Calculated properties

| crystal | symmetry | case | functional | remark | result | experiment |
|---|---|---|---|---|---|---|
| K4PtP2 | #166 | barium-for-potassium substitution (6-fold site), site fraction 1/16 | r2SCAN meta-GGA | - | cell length a 5.516 angstrom; cell length c 26.88 angstrom; avg. dopant–NN distance (6 neighbors) 3.300 angstrom; relative change in mean atomic volume 0.098 % | - |
| BaPt4Si4 | - | (100) film, about 13 Å thick (on the ordered crystal's own axes) | DFT (PBEsol) | - | cell length a 4.600 angstrom; unit-cell parameter b 8.439 angstrom; mean distance to the closest neighbouring atom 2.469 angstrom; thickness t measured between outermost atomic centres 11.18 angstrom | - |
| Sb3AsTe3 | #12 | - | rVV10 | - | cell length a 7.463 angstrom; unit-cell parameter b 4.318 angstrom; cell length c 28.09 angstrom | - |
| V5Se4 | I4/m | - | DFT (PBEsol) | - | cell length a 9.189 angstrom; cell length c 3.268 angstrom | - |
| MnCo3 | P-6m2 | - | DFT (PBEsol) | doubtful | cell length a 2.449 angstrom; cell length c 7.821 angstrom | - |
| HfTaS2Te2 | #156 | arsenic-for-sulfur substitution (next to 3 Ta), site fraction 1/8 | r²SCAN+D3(BJ) | - | cell length a 3.665 angstrom; cell length c 12.78 angstrom; avg. dopant–NN distance (3 neighbors) 2.558 angstrom; relative change in mean atomic volume 0.561 % | - |
| Zr3Sb4 | I4/mmm | Si substituting for Sb (next to 4 Sb and 6 Zr), 5% Si | r2SCAN meta-GGA | - | cell length a 3.844 angstrom; cell length c 22.38 angstrom; avg. dopant–NN distance (10 neighbors) 3.171 angstrom; relative change in mean atomic volume -0.895 % | - |
| Ga4Al4P7As | P1 | - | r2SCAN meta-GGA | - | cell length a 3.876 angstrom; unit-cell parameter b 7.460 angstrom; cell length c 12.07 angstrom | - |
| ordered Ga0.375Al0.625P0.5As0.5 | #1 | - | r2SCAN meta-GGA | - | cell length a 3.940 angstrom; unit-cell parameter b 8.795 angstrom; cell length c 10.42 angstrom | - |
| InAlSe3 | Cc | Zn substituting for In, 1 in 6 | r²SCAN+D3(BJ) | - | cell length a 3.899 angstrom; unit-cell parameter b 19.93 angstrom; cell length c 6.428 angstrom; avg. dopant–NN distance (6 neighbors) 2.667 angstrom; relative change in mean atomic volume -2.483 % | - |
| Hf2Pd9Sn | #123 | zirconium-for-hafnium substitution, site fraction 1/4 | r2SCAN meta-GGA | - | cell length a 3.989 angstrom; cell length c 11.98 angstrom; avg. dopant–NN distance (12 neighbors) 2.816 angstrom; relative change in mean atomic volume 0.219 % | - |
| Ag2CdGeSe2Te2 | #5 | copper-for-silver substitution, site fraction 1/8 | r2SCAN meta-GGA | - | cell length a 13.60 angstrom; unit-cell parameter b 6.131 angstrom; cell length c 6.106 angstrom; avg. dopant–NN distance (4 neighbors) 2.506 angstrom; relative change in mean atomic volume -1.587 % | - |
| PtCoO2 | #166 | calcium-for-platinum substitution, 7.69% Ca doping | r2SCAN meta-GGA | - | cell length a 2.834 angstrom; cell length c 17.89 angstrom; avg. dopant–NN distance (2 neighbors) 2.150 angstrom; relative change in mean atomic volume 1.395 % | - |
| SrPb3Te4 | #65 | lanthanum-for-strontium substitution, site fraction 1/4 | r2SCAN meta-GGA | - | cell length a 9.338 angstrom; unit-cell parameter b 13.20 angstrom; cell length c 4.641 angstrom; avg. dopant–NN distance (6 neighbors) 3.252 angstrom; relative change in mean atomic volume 0.005 % | - |
| BaCaCdSb2 | Cmc21 | Hg substituting for Cd, 1 in 6 | r2SCAN meta-GGA | - | cell length a 4.748 angstrom; unit-cell parameter b 18.84 angstrom; cell length c 7.478 angstrom; avg. dopant–NN distance (4 neighbors) 2.941 angstrom; relative change in mean atomic volume -0.111 % | - |
| ordered Cd0.8Hg0.2Se0.2Te0.8 | #82 | - | r2SCAN meta-GGA | - | cell length a 10.24 angstrom; cell length c 6.477 angstrom; ρ_calc 6.064 g/cm^3; mean distance to the closest neighbouring atom 2.756 angstrom; mean Cd–neighbor distance (4 nearest neighbors) 2.797 angstrom | - |
| α-lithium oxide | - | cadmium-for-lithium substitution, 6.25% Cd doping | r2SCAN meta-GGA | - | cell length a 4.757 angstrom; avg. dopant–NN distance (4 neighbors) 2.253 angstrom; relative change in mean atomic volume 12.56 % | - |
| Fe4Al3Si | P4/mmm | In substituting for Al (14-fold site), 1 in 12 | DFT (PBEsol) | - | cell length a 2.819 angstrom; cell length c 11.44 angstrom; avg. dopant–NN distance (14 neighbors) 2.684 angstrom; relative change in mean atomic volume 1.999 % | - |
| epsilon-indium monoselenide | - | beryllium-for-selenium substitution (site 2 of 2), site fraction 1/16 | r²SCAN+D3(BJ) | - | cell length a 4.024 angstrom; cell length c 16.69 angstrom; avg. dopant–NN distance (3 neighbors) 2.484 angstrom; relative change in mean atomic volume -1.057 % | - |
| ordered Si0.5Ge0.5 | #25 | phosphorus-for-silicon substitution (site 3 of 5), site fraction 1/16 | r2SCAN meta-GGA | - | cell length a 3.939 angstrom; unit-cell parameter b 15.64 angstrom; cell length c 5.529 angstrom; avg. dopant–NN distance (4 neighbors) 2.386 angstrom; relative change in mean atomic volume -0.339 % | - |
| SrCaAuSi3 | Fmmm | Sb substituting for Si (site 1 of 2), 1 in 12 | r2SCAN meta-GGA | - | cell length a 8.374 angstrom; unit-cell parameter b 9.121 angstrom; cell length c 14.47 angstrom; avg. dopant–NN distance (3 neighbors) 2.591 angstrom; relative change in mean atomic volume 2.540 % | - |
| Nb5Mo3 | #123 | - | r2SCAN meta-GGA | - | cell length a 3.232 angstrom; cell length c 13.02 angstrom; ρ_calc 9.185 g/cm^3; mean distance to the closest neighbouring atom 2.775 angstrom; minimum distance between any two atoms 2.765 angstrom | - |
| La2AgAl7 | #99 | - | r2SCAN meta-GGA | - | cell length a 4.360 angstrom; cell length c 11.11 angstrom | - |
| Ru5Co7 | #156 | - | DFT (PBEsol) | - | cell length a 2.599 angstrom; cell length c 24.13 angstrom | - |
| Co3Ga2Ge | #65 | arsenic-for-germanium substitution, site fraction 1/4 | DFT (PBEsol) | - | cell length a 4.036 angstrom; unit-cell parameter b 12.14 angstrom; cell length c 2.855 angstrom; avg. dopant–NN distance (8 neighbors) 2.416 angstrom; relative change in mean atomic volume 0.569 % | - |
| rhombohedral Al4C3 | R-3m | Cr substituting for Al (4-fold site), 1 in 36 | HSE06 hybrid DFT | - | cell length a 3.331 angstrom; cell length c 25.00 angstrom; avg. dopant–NN distance (4 neighbors) 2.042 angstrom; relative change in mean atomic volume 0.203 % | - |
| CaMoSiO5 | #15 | - | DFT (PBEsol) | - | cell length a 6.646 angstrom; unit-cell parameter b 8.747 angstrom; cell length c 7.188 angstrom | - |
| Heusler ScPd2Sn | Fm-3m | - | r2SCAN meta-GGA | - | cell length a 6.539 angstrom; ρ_calc 8.943 g/cm^3; mean distance to the closest neighbouring atom 2.832 angstrom; minimum distance between any two atoms 2.832 angstrom | a = 6.509 Å (powder X-ray diffraction) |
| ordered In0.75Al0.25P0.5Sb0.5 | #1 | gallium-for-aluminum substitution (next to 3 P and 1 Sb), site fraction 1/4 | r2SCAN meta-GGA | - | cell length a 4.321 angstrom; unit-cell parameter b 8.300 angstrom; cell length c 13.48 angstrom; avg. dopant–NN distance (4 neighbors) 2.533 angstrom; relative change in mean atomic volume 0.102 % | - |
| ordered Mg0.25Cd0.25Zn0.5O | #121 | - | r2SCAN meta-GGA | - | cell length a 4.726 angstrom; cell length c 9.201 angstrom | - |
| Ni6ZnAl8 | #148 | - | r2SCAN meta-GGA | - | cell length a 6.937 angstrom; cell length c 14.60 angstrom | - |
| ordered Hf0.75Zr0.25Fe | #123 | cobalt-for-iron substitution (next to 4 Hf and 4 Zr), site fraction 1/16 | DFT (PBEsol) | - | cell length a 3.103 angstrom; cell length c 12.45 angstrom; avg. dopant–NN distance (8 neighbors) 2.698 angstrom; relative change in mean atomic volume 0.146 % | - |